compound; symmetry; case; functional; remark; result; experimental value
Ru4GeSi3; R3; -3% biaxial strain in the (0001) plane; GGA-PBEsol; doubtful: the gap is so narrow that the bands may be crossed or inverted; theoretical direct band gap 0.142 eV; -
Sr3Hf3Al16; C2/m; -; GGA-PBE; -; "shortest bond length from Al to its first coordination sphere 2.546 Å; first-shell Al bond distance (max.) 3.337 Å"; -
LiHNb2O6; R3; -; GGA-PBEsol; doubtful: the k-points may have missed a band edge, or a crossing of bands; average electron effective mass 1.73 m₀; -
LaNiZn2; Cmmm; +3.6% strain along the [010] axis, no transverse cell relaxation; GGA-PBEsol; -; "electronic density of states near the Fermi level (within about 0.2 eV) 0.650 states/eV per atom; uniaxial stress (tension positive) 4.287 GPa"; -
SiSn; F-43m; -; GGA-PBEsol; -; ΔEf 0.1 eV/atom; -
Sr2PbSnF8; P4mm; -; LDA; -; V/N 15 Å^3/atom; -
GdPt3B; P6/mmm; -; PBE+U; -; "cell parameter a 5.463 Å; length of lattice vector c 6.294 Å"; -
Mn3Pt; P63/mmc; +3% uniaxial strain along [1-100]; LDA; -; "cell parameter a 5.219 Å; length of lattice vector c 3.940 Å; theoretical density 13.12 g cm⁻³; average nearest-neighbor distance 2.381 Å; shortest bond length from Mn to its first coordination sphere 2.325 Å; first-shell Mn bond distance (max.) 2.887 Å"; -
α-Si3N4; P31c; under biaxial strain of -1.6% in the (10-10) plane; GFN1-xTB (tight binding); -; theoretical band gap Eg 4.6 eV; unstrained Si3N4 (P31c): optical gap 5.6 eV (powder, diffuse reflectance edge)
Na3In; I4/mmm; at 6 GPa; GGA-PBE; -; V/N 23 Å^3/atom; -
In4AuSb5; R3m; -; PET-OMat-S (machine-learned potential); -; V/N 35 Å^3/atom; -
In4PAs2Sb; R3m; +2% biaxial strain in the (0001) plane; LDA; -; "strain energy 7.905 meV/atom; average of the two in-plane principal stresses (tension taken as positive) 2.145 GPa"; -